How well do first-principles methods describe Tb16B4Br23 (C2/m)?

Volume: expt.: 28.26 Å³/atom (diffraction) | calculated: r2SCAN+rVV10 28.09 Å³/atom